DFT results

According to DFT (LDA), half-Heusler TaCoSn has a volume per atom of 16.6 Å3/atom. According to DFT (LDA), cubic titanium aluminum oxide Ti₆Al₂O (space group #225) has a volume per atom of 14.2 Å3/atom. At the DFT-PBEsol level, SrCaBeP2 (space group Cmc21) (remark: doubtful) shows an εs of 16.3. According to DFT-r2SCAN, CaZrIr2 (space group P4/mmm) (-4.5% biaxial strain in the (001) plane, other dimensions held) (remark: without LO-TO splitting) has an ω_max(Γ) of 285 cm⁻¹. According to DFT-PBEsol, tetragonal ordered Mg₀.₅Zn₀.₅Se (space group #115) (4 + 4 superlattice) has a theoretical band gap of 1.63 eV. According to HSE06+D3(BJ), CdI2-type VTe₂ (-1.5% biaxial strain in the (0001) plane) has a volume per atom of 23.5 Å3/atom. Measurements on unstrained VTe2 (C2/m) find a volume of 24.47 Å³/atom (diffraction). At the optPBE-vdW level, rhombohedral manganese mercury selenide MnHgSe₂ (space group #166) shows a ΔHf of -0.37 eV atom⁻¹. At the DFT-r2SCAN level, InNbO4 (space group Pnc2) (+2.4% biaxial strain in the (001) plane, other dimensions held) shows an εs of 20.9. According to HSE12s, tetragonal intermetallic BaMg₂Au₂ (space group #139) has a theoretical band gap of 0.00 eV. At the PBEsol0 level, trigonal Pb₅CdSe₃Te₃ (space group #156) (remark: without LO-TO splitting) shows an ω_max(Γ) of 149 cm⁻¹. At the DFT-PBEsol level, monoclinic In₅AlNP₅ (space group #8) shows a bulk modulus K of 76 GPa. According to PET-OMat-S+D3(BJ) (machine-learned potential), Bi2OS2 (space group P4/nmm) (+4.5% shear strain between [001] and [100]) (remark: without LO-TO splitting) has an ω_max(Γ) of 471 cm⁻¹.